Q: What does DFT (r2SCAN) give for SrSnSe2 (space group R-3m) (remark: without LO-TO splitting)?
A: The highest zone-center phonon is 150 cm-1.

Q: What does vdW-DF3-opt1 give for PdCd (space group Pmma) (on the lattice of PdAg)?
A: The density of states within about 0.4 eV of the Fermi level is 0.285 states/eV per atom.

Task: estimate the GAM result for YAgOS (space group R-3m).
Answer: formation energy -1.6 eV/atom

Q: What does DFT (LDA) give for LiMgPtSn (space group F-43m)?
A: The volume is 16 Å³/atom.
Measurements on it find a volume of 16.36 Å³/atom (diffraction).

Q: What does r2SCAN+D3(BJ)+SOC give for SnSTe (space group I212121) (-2% uniaxial strain along [100])?
A: The volume is 33 Å³/atom.

Task: estimate the hybrid DFT (HSE06) result for RhPt2Zn (space group C2/m).
Answer: density of states within about 0.4 eV of the Fermi level 0.530 states/eV per atom

Task: estimate the DFT-PBEsol result for AgAlSiTe3Se (space group P1).
Answer: static dielectric constant 12

Task: estimate the DFT-PBEsol result for Ta3Ru4Cu (space group Pmmm) (+3% uniaxial strain along [001]) (remark: without LO-TO splitting).
Answer: highest zone-center phonon 232 cm-1

Task: estimate the Stillinger-Weber (force field) result for Hg2Zn5S5Te2 (space group R3m).
Answer: volume 24 Å³/atom

Task: estimate the r2SCAN+SOC result for Nb2Al (space group I4/mmm) (on the lattice of Nb2In).
Answer: density of states within about 0.2 eV of the Fermi level 0.936 states/eV per atom and mean Fermi velocity 3.159 10⁵ m/s

Q: What does B3PW91 give for CuIn2AsSe2 (space group I-4m2)?
A: The calculated band gap is 0.6 eV.

Task: estimate the hybrid DFT (HSE06) result for AgLi2PS4 (space group I-42m).
Answer: lattice constant a 5.608 Å, lattice constant c 10.19 Å, density 2.912 g/cm³, mean distance to the nearest neighbour 2.211 Å, shortest distance from Ag to its first shell of neighbours 2.615 Å and longest distance from Ag to its first shell of neighbours 2.615 Å

Q: What does DFT-PBEsol give for Sr4BaTe5 (space group I4/mmm)?
A: The lowest optical phonon at the zone centre (negative if imaginary) is 28.00 cm⁻¹, the mean electronic relative permittivity is 6.232, the long-wavelength refractive index (mean over directions) is 2.496 and the birefringence (extraordinary less ordinary index) is -0.001.

Task: estimate the DFT (r2SCAN) result for inverse spinel magnesium orthostannate (space group Imma) (remark: without LO-TO splitting).
Answer: highest zone-center phonon 658 cm-1

Q: What does MACE-MPA-0 (machine-learned potential) give for Mg5O2Te3 (space group I-4m2)?
A: The lowest optical phonon at the zone centre (negative if imaginary) is 10.13 cm⁻¹.

Q: What does DFT-PBEsol give for InGa2P3 (space group I-4m2)?
A: The volume is 22 Å³/atom.

Q: What does DFT (r2SCAN) give for hafnium zirconate (space group Pmn21) (+3% uniaxial strain along [100])?
A: The lattice constant a is 3.433 Å, the lattice constant b is 5.519 Å, the lattice constant c is 6.442 Å, the density is 9.080 g/cm³, the mean distance to the nearest neighbour is 2.121 Å and the shortest distance from Hf to its first shell of neighbours is 2.097 Å.

Task: estimate the DFT-PBEsol result for CaLaLiS3 (space group C2/m).
Answer: transverse speed of sound in a polycrystal 2.733 km/s and elastic Debye temperature 321.9 K

Task: estimate the PBEsol+D3(BJ) result for Zn2Cd3HgO6 (space group P1) (remark: doubtful: it includes the strain energy of another functional's geometry).
Answer: formation energy -1.0 eV/atom

Q: What does DFT (r2SCAN) give for Ga2AlBP4 (space group R3m) (-1.5% biaxial strain in the (11-20) plane)?
A: The energy relative to the unstrained cell is 5.738 meV/atom and the mean in-plane stress, positive in tension is -3.422 GPa.

Q: What does DFT-PBEsol give for MgPdCuGa (space group F-43m)?
A: The volume is 14 Å³/atom.

Task: estimate the DFT-PBEsol result for SrPdTe (space group I41md) (remark: without LO-TO splitting).
Answer: highest zone-center phonon 183 cm-1

Q: What does DFT-PBEsol give for CdIn4P4Se (space group R3m) (remark: doubtful)?
A: The mean lattice thermal conductivity at 300 K is 12.74 W/(m K) and the lattice thermal conductivity along the c axis at 300 K is 8.744 W/(m K).

Q: What does DFT (r2SCAN) give for Cs3NbSeTe3 (space group R3m)?
A: The formation energy is -1.1 eV/atom.

Task: estimate the DFT (r2SCAN) result for HfSnO4 (space group P21/m).
Answer: elastic Debye temperature 412.8 K

Task: estimate the SCAN+rVV10 result for FrAu3S2 (space group P-3m1).
Answer: electron effective mass 0.32 m_e

Task: estimate the DFT (LDA) result for Zr2Sn (space group I4/mcm).
Answer: elastic constant C33 220.0 GPa, elastic constant C44 98.41 GPa, Poisson's ratio (Hill average) 0.246, longitudinal speed of sound in a polycrystal 5.256 km/s, transverse speed of sound in a polycrystal 3.051 km/s and elastic Debye temperature 362.0 K

Task: estimate the DFT (r2SCAN) result for SnPbS2 (space group P-3m1).
Answer: volume 26 Å³/atom

Task: estimate the optPBE-vdW result for L10 NiFe (space group P4/mmm) (+3% uniaxial strain along [100], other dimensions held) (remark: without LO-TO splitting).
Answer: highest zone-center phonon 266 cm-1

Task: estimate the LAK result for PbSi5 (space group Imm2) (remark: doubtful: it includes the strain energy of another functional's geometry).
Answer: formation energy 0.2 eV/atom

Task: estimate the DFT-PBEsol result for Mg3AlGaO6 (space group R3m).
Answer: elastic constant C33 257.6 GPa, elastic constant C44 52.20 GPa, Poisson's ratio (Hill average) 0.358, longitudinal speed of sound in a polycrystal 7.733 km/s, transverse speed of sound in a polycrystal 3.638 km/s and elastic Debye temperature 550.2 K

Task: estimate the PET-OMAD-S (machine-learned potential) result for TaNbAg3 (space group Cmcm).
Answer: lowest optical phonon at the zone centre (negative if imaginary) 67.35 cm⁻¹